Computed values

crystal; space group; functional; volume per atom [Å³ per atom]; expt.
Li3InCo2O6; C2/m; DFT-r2SCAN; 9; -
BaCuSbF; P4/nmm, tetragonal; DFT-PBE; 23; -
WMoN2; Pmm2; DFT-r2SCAN; 10; -
ordered InSb0.5As0.5; P-4m2, tetragonal; DFT-PBEsol; 31; -
hafnium oxide (HfO2); P42/nmc, tetragonal; SevenNet-0 (machine-learned potential); 11; HfO2 (P21/c): volume = 11.53 Å³/atom (diffraction)
ordered Sc0.6Ga0.4N; Immm, orthorhombic; DFT-r2SCAN; 11; -
zinc-blende magnesium oxide; -; PET-OMat-S (machine-learned potential); 12; MgO (Fm-3m): volume = 9.34 Å³/atom (diffraction)
LiAgTa2O6; R32; DFT (LDA); 11; -